DFT results

hexagonal Sc<sub>2</sub>W<sub>3</sub>O<sub>12</sub> [P622, #177]
functional: r2SCAN
calculated band gap: 4.05 eV

Sr3Al2P4 [C2/c]
functional: HSE06
calculated band gap: 1.97 eV

trigonal K<sub>2</sub>LiAs<sub>3</sub>Te<sub>3</sub>O<sub>18</sub> [P3, #143]
functional: r2SCAN+rVV10
calculated band gap: 3.77 eV

cubic ZnAl<sub>2</sub>S<sub>4</sub> [Fd-3m, #227]
functional: HSE06
calculated band gap: 3.43 eV
lab value: band gap 3.42 eV (spinel)

Ba2HgSn [Fm-3m]
functional: HSE06
calculated band gap: 0.26 eV

monoclinic KLiBe<sub>2</sub>F<sub>6</sub> [C2/c, #15], start: r²SCAN
functional: GW (G0W0@r2SCAN)
calculated band gap: 12.84 eV

KCdInSb2 [I-4m2]
functional: HSEsol
calculated band gap: 0.00 eV

tetragonal K<sub>2</sub>AuI<sub>4</sub> [P4/mmm, #123]
functional: r2SCAN+rVV10
calculated band gap: 0.27 eV

trigonal CsTlHfF<sub>6</sub> [P3m1, #156]
functional: HSE06
calculated band gap: 7.23 eV

MoNi8 [P-31m]
functional: PBE
calculated band gap: 0.00 eV

orthorhombic La<sub>2</sub>SnO<sub>2</sub>S<sub>3</sub> [Pnma, #62]
functional: HSE06
calculated band gap: 2.84 eV

cubic K<sub>4</sub>VI<sub>6</sub> [Im-3m, #229]
functional: r2SCAN+rVV10
calculated band gap: 2.37 eV

rhombohedral CsTaF<sub>6</sub> [R-3, #148]
functional: HSE06
calculated band gap: 8.63 eV

trigonal LaTiSbO<sub>6</sub> [P312, #149]
functional: HSE06
calculated band gap: 4.69 eV

tetragonal CsLa<sub>2</sub>GaO<sub>5</sub> [I4/mcm, #140]
functional: HSE06
calculated band gap: 4.60 eV

orthorhombic Pb<sub>2</sub>CdO<sub>2</sub>Br<sub>2</sub> [Cmc2<sub>1</sub>, #36]
functional: r2SCAN+rVV10
calculated band gap: 2.93 eV

Tl2Sn2S5 [C2/c]
functional: HSE06
calculated band gap: 2.12 eV
lab value: band gap 1.17 eV

Pb3(CO3)2F2 [C2]
functional: HSE06
calculated band gap: 5.00 eV

ScTa5Pt2 [P-4m2]
functional: PBE
calculated band gap: 0.00 eV

monoclinic ZrTiO<sub>4</sub> [C2/m, #12]
functional: HSE06
calculated band gap: 5.11 eV
lab value: ZrTiO4 (alloy, Pbcn): band gap 3.65 eV (diffuse reflectance at room temperature)

hexagonal K<sub>3</sub>P [P6<sub>3</sub>/mmc, #194]
functional: an optimally tuned hybrid
calculated band gap: 1.23 eV

layered LiCoO2 [R-3m]
functional: QSGW
calculated band gap: 4.53 eV

LiMg3GaO5 [C2/m]
functional: HSE06
calculated band gap: 6.15 eV

monoclinic ThPO<sub>3</sub>F<sub>3</sub> [Cc, #9]
functional: HSE06
calculated band gap: 7.47 eV

monoclinic Ca<sub>2</sub>AlF<sub>7</sub> [Cc, #9]
functional: PBE
calculated band gap: 6.98 eV

monoclinic NaAgS [C2/m, #12]
functional: HSE06
calculated band gap: 1.51 eV

triclinic Cd<sub>13</sub>Sb<sub>10</sub> [P-1, #2]
functional: HSE06
calculated band gap: 0.48 eV

Mg3PtAu2Al3 [P-62m]
functional: r2SCAN
calculated band gap: 0.00 eV

CsK2Sb [Fm-3m]
functional: HSE06
calculated band gap: 1.61 eV
lab value: band gap 1.0 eV

orthorhombic SrSbO<sub>2</sub>I [Cmcm, #63]
functional: HSE06
calculated band gap: 3.57 eV

orthorhombic CsAgBr<sub>2</sub> [Cmcm, #63]
functional: r2SCAN+rVV10
calculated band gap: 2.51 eV

matlockite-type EuBrF
functional: HSE06
calculated band gap: 3.28 eV